Simulation summary

compound; symmetry; functional; average volume per atom [Å3/atom]; experimental value
Cu₂InF₆ (copper indium fluoride); C2/m; r2SCAN meta-GGA; 13; -
C2H3Cl3; P21/c; r2SCAN+rVV10; 15; volume 15.61 Å³/atom (100 K, diffraction)
K₂Rh₂NpS₆ (potassium rhodium neptunium sulfide); C2/m; r2SCAN meta-GGA; 23; -
Mg2In; P-62m; r2SCAN meta-GGA; 23; -